Computed values

Formula & Space group & System & Method & Remark & Result & experiment \\
\hline
ordered PbS$_{0.5}$Se$_{0.5}$(11$\bar{2}$0) surface & P3m1 & 10.1 Å thin film & DFT-PBEsol & - & average distance from each atom to its closest neighbor 2.749 Å; distance between the top and bottom atomic planes of the slab 7.686 Å; shortest interatomic contact 2.643 Å & - \\
ZB indium phosphide(1 1 0) surface & - & 16.6 Å thin film & DFT-PBE & - & electron affinity 4.1 eV & electron affinity = 4.4 eV ((110) face, derived from the photoelectric threshold) \\
Sn$_{7}$ZnO$_{8}$ & Cm & - & PBE+D3(BJ) & - & mean layer spacing 4.721 Å & - \\
reidite (ZrSiO4) & I41/a & (001) surface, 10.5 Å film & DFT-PBEsol & - & average distance from each atom to its closest neighbor 1.734 Å; distance between the top and bottom atomic planes of the slab 9.543 Å; shortest interatomic contact 1.658 Å & - \\
WMo$_{3}$S$_{2}$Te$_{6}$ & Pm & - & rev-vdW-DF2 & - & volume 24 Å^3/atom & - \\
ordered Hf$_{0.5}$Ti$_{0.5}$Ge(0 1 0) surface & Amm2 & 5.7 Å thin film & DFT (LDA) & doubtful: it includes the strain energy of another functional's geometry & E$_{surf}$ 2.0 J/m^2 & - \\
Cd4HgZnSe3Te3 & Cm & - & Stillinger-Weber (force field) & - & incompressibility 51 GPa & - \\
PdAuSn2 & P-3m1 & (11-20) surface, 4.2 Å film & DFT-PBE & - & E$_{vac}$ − E$_{F}$ 4.2 eV & - \\
KAlGeO$_{4}$ & P31c & silicon substituting for aluminum, x_Si = 16.7% & DFT-PBEsol & - & lattice parameter along the a axis 5.263 Å; c lattice constant 8.976 Å; avg. dopant–NN distance (4 neighbors) 1.639 Å; relative variation of the volume per atom -0.002 % & - \\
WMo3S6Se2 & Pm & - & PBE+D3(BJ) & - & lattice parameter along the a axis 5.504 Å; length of lattice vector b 3.182 Å; c lattice constant 12.27 Å; interaxial angle β in the conventional cell 90.03 degrees & - \\
WMoSe$_{2}$Te$_{2}$ & P$\bar{6}$m2 & phosphorus substituting for selenium, x_P = 12.5% & DFT-PBEsol & doubtful & total spin magnetic moment of the cell 0.420 Bohr magnetons; maximum local spin moment 0.046 Bohr magnetons & - \\
PtSeTe & P3m1 & sheet, 2L & DFT (LDA) & doubtful & DOS near E$_{F}$ (about ±0.2 eV) 0.235 states/eV per atom & - \\